First-principles data

crystal; symmetry; case; theory; remark; magnetic moment per atom [Bohr magnetons per atom]; experiment
FePt2Co; Pmmm; -; vdW-DF-cx; -; 1.38; -
W2V2S5Te3; P3m1; -; r2SCAN+D3(BJ); -; 0.15; -
Fe2Pd3Pt2Ni; Amm2, orthorhombic; -; SOGGA; -; 0.97; -
WCo4; I4/m, tetragonal; -; r²SCAN; -; 1.07; -
Mn2AlSi; I4/mmm; spins alternating (100) planes; r2SCAN-L; -; 0.00; -
TaCo6Ti5; Cmmm, orthorhombic; -; GGA-PBEsol; doubtful; 0.36; -
FePb2SeTe2; C2/m, monoclinic; -; HSE; -; 0.00; -
Ce2Ru2Al2C; C2/m, monoclinic; -1.5% uniaxial strain along [100]; r²SCAN; doubtful: the run may have ended in a false, metastable or unconverged electronic or spin state; 0.24; -
VFePdNi; P2/m; on the lattice of MnFePdNi; GGA-PBEsol; -; 0.61; -
Ba3NbFe2S9; P-3m1; at 2 GPa; AM05; -; 0.48; -
Zr2CrMnCo2; Cmcm, orthorhombic; +3% biaxial strain in the (100) plane, other dimensions held; HSE; doubtful: it relaxed to a cell whose proportions differ from the given one's by over 8%; 1.53; -
HfCo5; Cmmm, orthorhombic; -; HSEsol; -; 1.21; -
Cr3NbHf2N6; P3m1, trigonal; -; TM; -; 0.63; -
La2NiO4; I4/mmm, tetragonal; -1% biaxial strain in the (001) plane; GGA-PBEsol; -; 0.05; -
Mn4N; Pm-3m; -0.8% uniaxial strain along [111]; HSE; -; 3.07; Mn4N (Pm-3m): net moment = 0.22 μB/atom (on a bulk sample)
CoFeBi2O8; Cmmm, orthorhombic; at 3 GPa; r²SCAN; -; 0.39; -
Ba2NiGe2O7; P-42_1m, tetragonal; -; r²SCAN; -; 0.17; -
paramontroseite VO2; -; -; SOGGA11; -; 0.33; -
CoNi7B4; Amm2, orthorhombic; +1% uniaxial strain along [001]; GGA-PBEsol; -; 0.05; -
hexagonal close-packed Ni; -; +1.5% shear strain between [0001] and [1-100]; GGA-PBEsol; -; 0.67; unstrained Ni (fcc, Fm-3m): saturation moment per atom = 0.6 μB
TaNi7; Fm-3m, cubic; on the lattice of CrNi7; r²SCAN; -; 0.27; -
HfZr2VS8; C222, orthorhombic; -; GGA-PBEsol; -; 0.08; -
Ti3MoSe6; R-3; on the lattice of Zr3MoSe6; r²SCAN; -; 0.40; -
Ni6IrPt; P4/mmm, tetragonal; -; PBEsol+SOC; -; 0.41; -